Simulation summary

crystal & space group & case & method & average volume per atom [Å3/atom] & experiment \\
\hline
orthorhombic VAg$_{4}$ & Fmmm, orthorhombic & - & r2SCAN & 16 & - \\
orthorhombic Sr$_{2}$Au$_{3}$Ga & Pmm2, orthorhombic & - & HSE06 & 26 & - \\
rhombohedral BaTiO3 & R3m & -1.6% uniaxial strain along [1-100] & PBEsol & 13 & unstrained BaTiO3 (R3m): volume 12.83 Å³/atom (diffraction) \\
hexagonal RbCsSc$_{2}$Te$_{4}$ & P$\bar{6}$m2, hexagonal & - & LDA & 33 & - \\
monoclinic Li$_{2}$RbPSe$_{3}$S & Cm, monoclinic & - & PBEsol & 24 & - \\
rhombohedral Ga$_{2}$Al$_{3}$As$_{5}$ & R3m, rhombohedral & - & PET-OMat-S+D3(BJ) (machine-learned potential) & 23 & - \\
orthorhombic In$_{4}$GaAs$_{5}$ & Imm2, orthorhombic & -2% uniaxial strain along [100] & r2SCAN & 27 & - \\
rhombohedral In$_{3}$Al$_{2}$P$_{2}$Sb$_{3}$ & R3m, rhombohedral & +3% biaxial strain in the (0001) plane & SevenNet-0 (machine-learned potential) & 31 & - \\
monoclinic Mg$_{2}$Sb$_{2}$O$_{7}$ & C2/m, monoclinic & - & r2SCAN & 14 & - \\
ScBrI2 & Cm & - & rVV10 & 41 & - \\
tetragonal MgInBr$_{2}$Cl & P4/mmm, tetragonal & - & PBEsol & 27 & - \\
trigonal Ga$_{7}$AlN$_{5}$As$_{3}$ & P3m1, trigonal & -4.5% biaxial strain in the (0001) plane & SOGGA & 14 & - \\
ZrNb3CN3 & Amm2 & - & r2SCAN & 11 & - \\
La3HF2Cl6 & Cm & - & rVV10 & 24 & - \\
cubic RbKF$_{2}$ & Fm$\bar{3}$m, cubic & - & revPBE0 & 19 & - \\
monoclinic Cd$_{3}$Zn$_{3}$Te$_{5}$Se & Cm, monoclinic & - & LDA & 29 & - \\
rhombohedral Ga$_{3}$AlAs$_{2}$Sb$_{2}$ & R3m, rhombohedral & -2% uniaxial strain along [1-100] & PBEsol & 26 & - \\
trigonal Lu$_{3}$C$_{2}$ & P$\bar{3}$m1, trigonal & - & r2SCAN & 19 & - \\
monoclinic LaAlSeS & Pm, monoclinic & - & LDA & 22 & - \\
tetragonal CuCo$_{2}$Al$_{3}$ & P4/mmm, tetragonal & - & PET-OMat-S (machine-learned potential) & 12 & - \\
orthorhombic C$_{2}$SiGe$_{3}$ & Imm2, orthorhombic & - & GFN1-xTB (tight binding) & 16 & - \\
trigonal TaNbSi$_{2}$C$_{4}$ & P3m1, trigonal & -4.5% biaxial strain in the (10-10) plane & r2SCAN & 12 & - \\
orthorhombic Sc$_{3}$InAlN$_{5}$ & Imm2, orthorhombic & - & PET-OMAD-S (machine-learned potential) & 11 & - \\
Ti2V2CN3 & Pm & - & PBEsol & 9 & - \\
SrNi2Zn3 & P6/mmm & - & PBEsol & 16 & - \\
orthorhombic HI & Cmc2$_{1}$, orthorhombic & at 1 GPa & LDA & 22 & HI (C2/c) at ambient pressure: volume 28.91 Å³/atom (diffraction) \\
tetragonal LuZnGa$_{2}$ & P4/mmm, tetragonal & - & SevenNet-0 (machine-learned potential) & 19 & - \\
triclinic Al$_{4}$Se$_{3}$SCl$_{4}$ & P1, triclinic & - & HSE06+D3 & 27 & - \\
rhombohedral Sn$_{2}$GeSi$_{2}$ & R$\bar{3}$m, rhombohedral & - & HISS & 26 & - \\
monoclinic In$_{6}$Bi$_{2}$SbTe$_{2}$Se & Cm, monoclinic & - & HSE06 & 29 & - \\
InGaAl2N3Sb & Pm & - & PET-MAD-S 1.6 (machine-learned potential) & 17 & - \\
tetragonal Ba$_{2}$IrAuN & P4/mmm, tetragonal & - & optB88-vdW & 25 & - \\